Experimentally, Cd0.75Hg0.25Te (alloy, F-43m) has an optical gap of 1.15 eV (film, electrodeposited as x = 0.72, annealed at 300 C with Hg loss, optical absorption). With r2SCANh, we obtain for Cd3 Hg1 Te4 (space group R3m, No. 160) a computed smallest direct gap of 0.978 eV. Calculations on Ag3H2F (space group I4/mmm) with hybrid DFT (HSE06) yield a computed smallest direct gap of 1.815 eV and a hole mass (harmonic mean over directions) of 0.337 m_e. With DD-r2SCANH+SOC, we obtain for Ba2 O6 Pt1 Ti1 (space group Fm3̄m, No. 225) a computed smallest direct gap of 2.440 eV. Calculations on Ba2AlTaO6 (space group Fm-3m) with GW (G0W0@HSE06) yield a computed smallest direct gap of 5.801 eV. With optB88-vdW, we obtain for B1 S3 Y1 (space group C2/m, No. 12) a computed smallest direct gap of 1.783 eV. Experiment gives unstrained SiO2 (P42/mnm) an optical gap of 8.75 eV (single crystal, 290 K, optical absorption threshold). With DD-PBE0, we obtain for α-quartz SiO₂ (+1% biaxial strain in the (0001) plane) a computed smallest direct gap of 10.65 eV. With hybrid DFT (HSE06), we obtain for Al2 Ba1 Bi2 O7 (space group R32, No. 155) (-1.5% biaxial strain in the (0001) plane) a computed smallest direct gap of 4.777 eV, an energy relative to the unstrained cell of 3.629 meV/atom and a mean in-plane stress, positive in tension of -2.201 GPa. Calculations on LuNbN2 (space group P63/mmc) with hybrid DFT (HSE06) yield a computed smallest direct gap of 0.700 eV, a hole mass (harmonic mean over directions) of 0.103 m_e, a shear modulus (Hill average) of 194.9 GPa, a Young's modulus (Hill average) of 470.3 GPa, an elastic constant C11 of 516.1 GPa and an elastic constant C12 of 147.9 GPa. Calculations on P1 Ru1 V1 (space group F4̄3m, No. 216) (on the lattice of VRuAs) with DFT (PBEsol) (remark: doubtful: the gap is so narrow that the bands may be crossed or inverted) yield a computed smallest direct gap of 1.172 eV. With vdW-DF-cx, we obtain for Li3 N1 (space group Pm3̄m, No. 221) (-2% uniaxial strain along [001]) a computed smallest direct gap of 1.491 eV. With r2SCAN+D3(BJ), we obtain for Mo1 S3 Se1 W1 (space group P3m1, No. 156) a computed smallest direct gap of 1.138 eV. Calculations on Ag1 Mg1 O4 Sb1 (space group I4̄, No. 82) with HISS yield a computed smallest direct gap of 3.855 eV.